Simulation summary

We ran LDA on rhombohedral Li2 Nb1 O6 Ta1 (space group #146) and found that its calculated band gap is 3.43 eV.

We ran PBEsol on tetragonal Nb1 Rh1 (space group #123) and found that its calculated band gap is 0.00 eV. Measurements on it find a band gap of 0 eV (L1_0, a metal, no gap).

We ran PBEsol on the (100) surface of MoGe2 (space group Pnma) (12.6 Å film) and found that its calculated band gap is 0.00 eV. As measured, bulk MoGe2 (phase not stated) has a band gap of 0 eV (metallic, no gap).

When cubic Al3 Ga1 N4 (space group #215) is calculated with GW (G0W0 from PBE), the calculated band gap is 4.75 eV. As measured, Al3 Ga1 N4 (alloy, P63mc) has a band gap of 5.2 eV (film, doped, 295 K, photoluminescence).

When a nanosheet of Se8 Sn1 Ti2 Zr1 is calculated with PBE, the calculated band gap is 0.00 eV.

We ran PBE on the (0 0 1) facet of monoclinic Hf1 O4 Zr1 (space group #14) (5.4 Å thin film) and found that its calculated band gap is 3.58 eV.

When hexagonal Ge1 Pt6 Si2 (space group #174) is calculated with LDA, the calculated band gap is 0.00 eV.

When rhombohedral In1 O4 Sc1 Zn1 (space group #160) is calculated with PBE, the calculated band gap is 1.88 eV.

When the (11-20) facet of rhombohedral Bi1 Li2 Nb1 O6 (space group #148) (5.2 Å thin film) is calculated with HSE06@PBE, the calculated band gap is 2.67 eV.

When TeSe (space group P4/mmm) is calculated with r2SCAN+D3(BJ), the calculated band gap is 0.00 eV. As measured, Se0.5Te0.5 (alloy, P3121) has an optical gap of 0.75 eV (approximate, nominal composition, optical absorption).

We ran r²SCAN on the (1 0 0) facet of orthorhombic Al3 Ga2 Sb5 (space group #44) (8.7 Å thin film) and found that its calculated band gap is 0.96 eV.

We ran PW91 on the (001) surface of C49 TiSi2 (space group Cmcm) (7.1 Å film) and found that its calculated band gap is 0.00 eV. In the lab, bulk TiSi2 (C49, Cmcm) shows a band gap of 0 eV (metallic, no gap).

When the (0 0 1) facet of tetragonal SrWO4 (8.9 Å thin film) is calculated with HSE06@PBE, the calculated band gap is 6.33 eV.

We ran HSE03 on NaBiS2 (space group Fdd2) and found that its calculated band gap is 1.59 eV. When NaBiS2 (alloy, Fm-3m) is measured, the band gap is 1.4 eV (nanostructure, optical absorption).

We ran PBEsol on monoclinic Ag1 Co2 Li1 O4 (space group #12) (remark: doubtful) and found that its calculated band gap is 0.41 eV.

When the (11-20) facet of rhombohedral C2 Hf1 Si1 (space group #160) (9.8 Å thin film) is calculated with GLLB-SC, the calculated band gap is 1.84 eV.

We ran PBE+rVV10L on a nanosheet of 3R-ZrCl2 (space group #160) (5L) and found that its calculated band gap is 0.76 eV.

When the (101) surface of ThCr2Si2-type BaRh2As2 (space group I4/mmm) (3.8 Å film) is calculated with r²SCAN, the calculated band gap is 0.00 eV.

We ran HSEsol on a nanosheet of rhombohedral Sb1 Sc1 Se1 Te2 (space group #160) (1-layer slab) and found that its calculated band gap is 1.49 eV.

We ran PBE on the (100) surface of B2Te5 (space group I4/m) (16.0 Å film) and found that its calculated band gap is 0.63 eV.

When the (1 0 0) facet of orthorhombic As3 Ga2 In1 (space group #44) (4.1 Å thin film) is calculated with r2SCAN+D3(BJ)-ATM, the calculated band gap is 1.88 eV.

When Se (space group P3121) is calculated with HSE06, the calculated band gap is 1.12 eV. Measurements on it find a band gap of 1.84 eV (gray, helical chains).

When a nanosheet of hexagonal Se2 Ta1 (space group #194) (3L) is calculated with r2SCAN+rVV10, the calculated band gap is 0.00 eV. As measured, bulk Se2 Ta1 (P63/mmc) has a band gap of 0 eV (a metal, no gap).

When the (11-20) facet of rhombohedral Al1 In4 Sb5 (space group #160) (9.1 Å thin film) is calculated with vdW-DF2, the calculated band gap is 0.79 eV.

We ran PBE0@PBE on RbKBr2 (space group P4/mmm) and found that its calculated band gap is 5.77 eV.

When the (001) surface of S (space group Cmmm) (10.3 Å film) is calculated with r²SCAN, the calculated band gap is 0.00 eV. Experiment gives bulk S (Fddd) a band gap of 2.65 eV (direct).

When Ga2NAs (space group P-4m2) is calculated with revPBE+D3(BJ), the calculated band gap is 0.00 eV.

We ran optB88-vdW on a nanosheet of trigonal S1 Se1 W1 (space group #164) (1-layer slab) and found that its calculated band gap is 1.85 eV. Measurements on S1 Se1 W1 (P3m1) find an optical gap of 1.9 eV (film, 1 layer, 0 K, photoluminescence).

We ran HSE06 on a nanosheet of r-BN (space group #160) (1-layer slab) and found that its calculated band gap is 5.62 eV. When BN (R3m) is measured, the optical gap is 6.15 eV (film, 1 layer, 4 K, deep-UV reflectance contrast).

When CsSnI2Br perovskite (space group P4/mmm) is calculated with HSEsol, the calculated band gap is 0.81 eV. In experiments on CsSnI2Br (phase not stated), the optical gap is 1.37 eV (Tauc plot).

When the (1 0 0) facet of tetragonal Fe1 La1 Si1 (space group #129) (16.2 Å thin film) is calculated with r²SCAN (remark: doubtful), the calculated band gap is 0.00 eV.

We ran HSEsol on a nanosheet of monoclinic Bi1 S3 Sb1 (space group #12) (2L) and found that its calculated band gap is 1.34 eV.